Computed values

## hexagonal Ge2Sb2Te5
r2SCAN+rVV10 results
volume: 30.3 Å³ per atom

## Ba7TiO2(O2)7 [No. 8]
DFT (PBEsol) results
volume: 15.9 Å³ per atom

## La23PtAl72 [No. 187]
DFT (PBEsol) results
volume: 21.4 Å³ per atom

## Ru6Al5Ge [Cmmm]
r2SCAN+rVV10 results
volume: 13.2 Å³ per atom

## Pb16Tm7LuSb8O48 [No. 5]
r2SCANh results
volume: 14.0 Å³ per atom

## Cu5FeO8 [No. 2]
r2SCAN+U results
volume: 10.8 Å³ per atom

## Ba2P2TeO9 [No. 2]
DFT (r2SCAN) results
volume: 15.4 Å³ per atom

## VRu4Ga3 [No. 139]
DFT (r2SCAN) results
volume: 13.4 Å³ per atom

## KHTeOF4 [No. 4]
r2SCAN+rVV10 results
volume: 14.8 Å³ per atom

## LuInO3 [No. 185]
r2SCAN+rVV10 results
volume: 13.4 Å³ per atom

## Ba2Ti13O22 [No. 9]
r2SCAN+U results
volume: 11.6 Å³ per atom
expt.: Ba2Ti13O22 (Cmce): volume 11.20 Å³/atom (diffraction)

## half-Heusler ZrCoBi
r2SCAN+rVV10 results
volume: 19.5 Å³ per atom

## RbZr2Sb3O12 [No. 167]
DFT (r2SCAN) results
volume: 18.8 Å³ per atom

## Ba2OBr2 [No. 72]
hybrid DFT (HSE06) results
volume: 32.0 Å³ per atom

## Sc5O [No. 15]
DFT (r2SCAN) results
volume: 20.4 Å³ per atom

## Ti2SnO6 [No. 12]
hybrid DFT (HSE06) results
volume: 11.4 Å³ per atom

## perovskite LuGaO3
DFT (r2SCAN) results
volume: 10.7 Å³ per atom

## HgAl2Se4 [No. 227]
r2SCANh results
volume: 22.9 Å³ per atom
expt.: HgAl2Se4 (I-4): volume 24.99 Å³/atom (diffraction)

## RbBSe3 [No. 14]
DFT (r2SCAN) results
volume: 27.7 Å³ per atom
expt.: volume 26.77 Å³/atom (diffraction)

## In3AlP4 [No. 115]
DFT (r2SCAN) results
volume: 24.3 Å³ per atom

## LaThCo4 [No. 160]
DFT (r2SCAN) results
volume: 16.4 Å³ per atom

## BaPt3Au2 [No. 191]
DFT (r2SCAN) results
volume: 20.3 Å³ per atom

## Y27GeN26 [No. 225]
hybrid DFT (HSE06) results
volume: 14.9 Å³ per atom

## TmNiSb [F-43m]
DFT (r2SCAN) results
volume: 20.3 Å³ per atom
expt.: volume 20.26 Å³/atom (diffraction)

## Ca3Al8MoO16 [No. 1]
DFT (r2SCAN) results
volume: 10.4 Å³ per atom

## CaCN2 [No. 166]
DFT (r2SCAN) results
volume: 14.5 Å³ per atom
expt.: volume 14.54 Å³/atom (diffraction)

## Sr2Mg12Ag7 [No. 174]
r2SCAN+rVV10 results
volume: 22.3 Å³ per atom

## Mg3InGaO6 [No. 160]
HSEsol results
volume: 11.5 Å³ per atom

## Ag2ZnSiSe4 [No. 7]
hybrid DFT (HSE06) results
volume: 24.5 Å³ per atom

## SrCaN [No. 160]
DFT (r2SCAN) results
volume: 26.7 Å³ per atom

## Y6Ni2Cu [No. 189]
r2SCAN+rVV10 results
volume: 23.9 Å³ per atom

## Pb7NiTi8O24 [No. 6]
B3LYP results
volume: 14.1 Å³ per atom